formula; symmetry; system; method; remark; highest zone-center phonon [cm-1]; measured
rock-salt aluminum arsenide; -; -; optB88-vdW; without LO-TO splitting; 144; AlAs (zinc blende, F-43m): highest zone-centre phonon 363 cm⁻¹ (Raman)
In6GaP7; R3m; -; SevenNet-0 (machine-learned potential); without LO-TO splitting; 334; -
ScGaN2; P3m1; +1% biaxial strain in the (11-20) plane; GGA-PBE; without LO-TO splitting; 594; -
chalcopyrite AgInSe2; I-42d; -; r²SCAN; without LO-TO splitting; 207; highest zone-centre phonon 219 cm⁻¹ (single crystal, polarised far-infrared reflectivity at room temperature)
MgNb; Pm-3m; -; GGA-PBEsol; without LO-TO splitting; 301; -
ordered InP0.75Sb0.25; Amm2; -; GGA-PBE; without LO-TO splitting; 291; -
ordered Ga0.5Al0.5P; R3m; -; GGA-PBEsol; without LO-TO splitting; 437; -
WSTe; R3m; +1.5% shear strain between [0001] and [1-100]; PBE+D3(BJ); without LO-TO splitting; 396; -